Formula, Symmetry, System, Theory, Remark, Result, expt.
CoRuSi2, P21, -, GGA-PBEsol, -, N(E) within ~0.2 eV of EF 0.567 states/eV per atom; spin polarization near EF -13.11 %; largest local spin magnetic moment μ_spin 0.591 μ_B, -
Ge3H, -, "2D sheet, with Br for the outermost H", GGA-PBEsol, -, EA 5.19 eV, -
4H-NbSe2, P-6m2, -, r²SCAN, doubtful, N(E) within ~0.4 eV of EF 0.690 states/eV per atom, -
grattarolaite (Fe3PO7), R3m, -, GGA-PBEsol, not the ground state, largest local spin magnetic moment μ_spin 4.045 μ_B, "ordered moment = 4.14 μB (for Fe, at 4.5 K, by neutron diffraction, on a powder)"
2H-WS2, P63/mmc, "sheet, 3 layers", HSE06@PBE, -, EA 3.68 eV, "WS2 (R3m): electron affinity = 3.62 eV (film, 1 layer, inverse photoemission with UPS)"
MoSi6W2 (001), C222, 19.8 Å film, PW91, -, work function 4.23 eV, -
Hf2N2O, C2/m, "neutral Hf vacancy (V_Hf) (next to 4 N and 3 O), 30-atom cell", r²SCAN, -, theoretical maximum gap around the Fermi energy 1.093 eV; theoretical HOMO-LUMO gap 0.735 eV, -
scheelite-type BaWO4, I41/a, "(001) surface, 6.5 Å film", MACE-MPA-0 (machine-learned potential), -, surface energy γ 0.39 J m⁻², -